{"formula": "half-Heusler HfCoBi", "sg": "F-43m", "xc": "PET-OMat-S (machine-learned potential)", "lowest optical phonon frequency at Γ (imaginary shown as negative) [cm-1]": 143.7}
{"formula": "Pd2Au", "sg": "Immm", "xc": "EAM (force field)", "lowest optical phonon frequency at Γ (imaginary shown as negative) [cm-1]": 89.30}
{"formula": "ordered Cd0.5Zn0.5S0.75Te0.25", "sg": "P3m1, no. 156", "xc": "PBE", "lowest optical phonon frequency at Γ (imaginary shown as negative) [cm-1]": 24.85}
{"formula": "HfNbCN", "sg": "P4/mmm, no. 123", "xc": "PET-OMat-S (machine-learned potential)", "lowest optical phonon frequency at Γ (imaginary shown as negative) [cm-1]": 171.0}
{"formula": "ordered Sn0.2Si0.8C", "sg": "I-4m2, no. 119", "case": "-1.5% biaxial strain in the (001) plane", "xc": "PBE", "lowest optical phonon frequency at Γ (imaginary shown as negative) [cm-1]": 136.9}
{"formula": "L12 LaPd3", "sg": "Pm-3m, no. 221", "case": "-3% biaxial strain in the (001) plane", "xc": "PBE", "lowest optical phonon frequency at Γ (imaginary shown as negative) [cm-1]": 85.56}
{"formula": "scandium aluminum nitride Sc4Al3N7", "sg": "C2/m, no. 12", "xc": "PBEsol", "lowest optical phonon frequency at Γ (imaginary shown as negative) [cm-1]": 182.3}
{"formula": "α-quartz germanium dioxide", "xc": "PBEsol", "lowest optical phonon frequency at Γ (imaginary shown as negative) [cm-1]": 118.3, "orientationally averaged electronic relative permittivity εr,∞": 3.176, "zero-frequency electronic refractive index (directional average)": 1.782, "signed birefringence (nε − nω)": 0.033, "experimental value": "refractive index = 1.735 (quartz), size of the birefringence = 0.04 (hexagonal); GeO2 (P42/mnm): electronic permittivity = 4.1 (in the basal plane)"}
{"formula": "LiAgSbNi3O8", "sg": "R3m, no. 160", "xc": "PET-OMat-S (machine-learned potential)", "lowest optical phonon frequency at Γ (imaginary shown as negative) [cm-1]": 75.94}
{"formula": "GaAlNAs", "sg": "P3m1", "case": "on the lattice of GaAlNP", "xc": "LDA", "remark": "doubtful: differences from other cells or methods may come from unequal k-meshes, smearings or other settings", "lowest optical phonon frequency at Γ (imaginary shown as negative) [cm-1]": 72.84}
{"formula": "HfTe2 (hafnium ditelluride)", "case": "2D sheet, +3% biaxial strain in its plane", "xc": "PET-OMat-S (machine-learned potential)", "lowest optical phonon frequency at Γ (imaginary shown as negative) [cm-1]": 50.43}
{"formula": "AlB2-type titanium diboride", "sg": "P6/mmm, no. 191", "case": "at 4 GPa", "xc": "CHGNet 0.3.0 (machine-learned potential)", "lowest optical phonon frequency at Γ (imaginary shown as negative) [cm-1]": 253.6}
{"formula": "löllingite-type ruthenium diarsenide", "case": "+1% uniaxial strain along [010]", "xc": "WC", "lowest optical phonon frequency at Γ (imaginary shown as negative) [cm-1]": 126.7}
{"formula": "α-magnesium antimonide", "case": "-2.25% biaxial strain in the (0001) plane", "xc": "MACE-MPA-0+D3(BJ) (machine-learned potential)", "lowest optical phonon frequency at Γ (imaginary shown as negative) [cm-1]": 73.80}
{"formula": "In2SeS", "sg": "P-6m2", "xc": "PET-OMAD-S+D3(BJ) (machine-learned potential)", "lowest optical phonon frequency at Γ (imaginary shown as negative) [cm-1]": 22.78}
{"formula": "CdZnO2", "sg": "P3m1", "case": "-1.2% biaxial strain in the (0001) plane", "xc": "PBE", "lowest optical phonon frequency at Γ (imaginary shown as negative) [cm-1]": 70.63}
{"formula": "PdNi3Ge2Si2", "sg": "Pm, no. 6", "xc": "MACE-MPA-0 (machine-learned potential)", "lowest optical phonon frequency at Γ (imaginary shown as negative) [cm-1]": 107.6}
{"formula": "SnSe (tin selenide)", "case": "2D sheet, +1.2% biaxial strain in its plane", "xc": "r²SCAN", "lowest optical phonon frequency at Γ (imaginary shown as negative) [cm-1]": 54.47}
{"formula": "BiCl3 (bismuth chloride)", "case": "2D sheet, on the lattice of YCl3", "xc": "PBE", "lowest optical phonon frequency at Γ (imaginary shown as negative) [cm-1]": 38.36}
{"formula": "ordered Si0.5Ge0.5", "sg": "Pmma, no. 51", "xc": "PBE", "lowest optical phonon frequency at Γ (imaginary shown as negative) [cm-1]": 98.96}
{"formula": "intermetallic ZrNi3", "sg": "Pm-3m, no. 221", "xc": "EAM (force field)", "lowest optical phonon frequency at Γ (imaginary shown as negative) [cm-1]": 130.4}
{"formula": "ordered In0.5Ga0.5N", "sg": "P3m1, no. 156", "xc": "r²SCAN", "lowest optical phonon frequency at Γ (imaginary shown as negative) [cm-1]": 107.8}
{"formula": "wurtzite AlN", "sg": "P63mc", "case": "+0.75% biaxial strain in the (0001) plane", "xc": "PBEsol", "lowest optical phonon frequency at Γ (imaginary shown as negative) [cm-1]": 237.9, "orientationally averaged electronic relative permittivity εr,∞": 4.592, "zero-frequency electronic refractive index (directional average)": 2.143, "signed birefringence (nε − nω)": 0.051, "experimental value": "unstrained AlN (P63mc): electronic permittivity = 4.6, refractive index = 2.19 (at 589 nm)"}
{"formula": "GeGa2S4", "sg": "I-4m2, no. 119", "xc": "MACE-MPA-0 (machine-learned potential)", "lowest optical phonon frequency at Γ (imaginary shown as negative) [cm-1]": -142.0}